First-principles data

compound & symmetry & system & measured & method & remark & result \\
\hline
orthorhombic Ga$_{4}$NiCa & Cmcm & - & - & DFT-r2SCAN & - & net magnetic moment 0.00 μB/atom \\
monoclinic Sc$_{6}$ZnS$_{4}$ (131) & C2/m & - & - & DFT-r2SCAN & on (131), with the saddle 0.14 eV below the gas & barrier to splitting gaseous NH3 in r2SCAN 0.00 eV \\
trigonal Zr$_{36}$B & P$\bar{3}$m1 & no spin & - & DFT-r2SCAN & - & volume 23.2 Å³/atom \\
ottemannite Sn$_{2}$S$_{3}$ & - & - & - & the study of doping limits (r2SCAN+rVV10, against HSE06's band edges) & - & n-type doping limit below the conduction-band bottom -0.08 eV; p-type doping limit above the valence-band top -0.04 eV; lower doping limit -0.08 eV \\
orthorhombic ZnSr$_{4}$Si$_{3}$ & Amm2 & - & - & DFT-r2SCAN & the magnetic order is undecided & net magnetic moment 0.06 μB/atom \\
rhombohedral Co$_{8}$FeHf$_{3}$ & R3m & - & - & DFT-r2SCAN & - & calculated band gap 0.00 eV \\
ScSi2 & I41/amd & (105) surface & - & DFT-r2SCAN & - & work function 4.26 eV \\
trigonal VCa$_{2}$O$_{3}$ & P$\bar{3}$m1 & - & - & DFT-HSE06 & - & calculated band gap 3.12 eV \\
monoclinic CuLi$_{2}$O$_{2}$ (20$\bar{1}$) & C2/m & - & - & DFT-r2SCAN & - & adsorption energy of H by r2SCAN 0.38 eV; adsorption energy of S by r2SCAN 1.06 eV; adsorption energy of H less that of S by r2SCAN -0.67 eV \\
α-AlLi$_{3}$H$_{6}$ & - & - & volume 8.94 Å³/atom (diffraction) & DFT-HSE06 & - & volume 8.6 Å³/atom \\
tetragonal ordered Mg$_{0.25}$Cd$_{0.25}$Zn$_{0.5}$S & I$\bar{4}$2m & - & - & DFT-r2SCAN & - & electronic permittivity by r2SCAN 4.98 \\
rhombohedral Ho$_{4}$Se$_{3}$ & R$\bar{3}$m & - & - & r2SCAN+rVV10 & - & shear modulus 39 GPa; Young's modulus 99 GPa \\
SrCrHO2 & P4/mmm & - & - & DFT-HSE06 & - & calculated band gap 2.69 eV \\
hexagonal ordered Hf$_{0.5}$Zr$_{0.5}$ (10$\bar{1}$1) & P$\bar{6}$m2 & - & - & DFT-r2SCAN & - & surface energy 1.86 J/m2 \\
Pt3Bi4Te2 & P21 & - & - & r2SCAN+rVV10 & - & density 12.33 g/cm³; energy above competing phases 3 meV/atom; cohesive energy 4.06 eV/atom; states at Fermi level 0.45 per eV per atom \\
monoclinic Ga$_{4}$SiO$_{8}$ & C2/m & interstitial arsenic atom (As$_{\mathrm{i}}$) & - & r2SCAN, against HSE06's band edges & - & defect's donor level, below the conduction-band bottom 1.07 eV; defect's acceptor level, above the valence-band top 3.53 eV; defect's deepest level, from the nearer band edge 1.71 eV \\
tetragonal Al$_{4}$Fe$_{3}$Mn$_{2}$ & I4/mmm & - & - & DFT-r2SCAN & - & density 5.37 g/cm³; energy above competing phases 65 meV/atom; cohesive energy 4.08 eV/atom; states at Fermi level 0.53 per eV per atom \\
hexagonal Cu$_{3}$Ni$_{2}$Ca & P6/mmm & - & - & DFT-r2SCAN & - & formation energy -0.08 eV/atom \\
orthorhombic BaKPSe$_{4}$ & Pnma & - & - & r2SCAN+rVV10 & - & net magnetic moment 0.00 μB/atom \\
orthorhombic AgSbSe & Pnma & - & - & r2SCANh & - & volume 29.4 Å³/atom \\
CaIrZn3 & P4/nmm & (100) surface & - & RPBE & - & adsorption energy of OH by RPBE -0.85 eV; adsorption energy of Cl by RPBE -1.56 eV; adsorption energy of Cl less that of OH by RPBE -0.709 eV \\
hexagonal AlY$_{3}$N$_{2}$ & P6$_{3}$/mmc & - & - & r2SCAN+rVV10, harmonic & - & lowest optical phonon at Γ (negative if imaginary) by r2SCAN 46 cm⁻¹; highest phonon at Γ without the LO shift by r2SCAN 485 cm⁻¹; lowest phonon among the waves that double the cell (negative if imaginary) by r2SCAN -107 cm⁻¹; most imaginary phonon (negative, or 0 if there is none) by r2SCAN -107 cm⁻¹; top of the phonon spectrum by r2SCAN 498 cm⁻¹ \\
Ti6CrCo5 & Cmmm & - & - & DFT-r2SCAN & - & formation energy -0.32 eV/atom \\
TaMn & Pm-3m & - & - & DFT-r2SCAN & - & mean energy of a set of vacancies 2.44 eV \\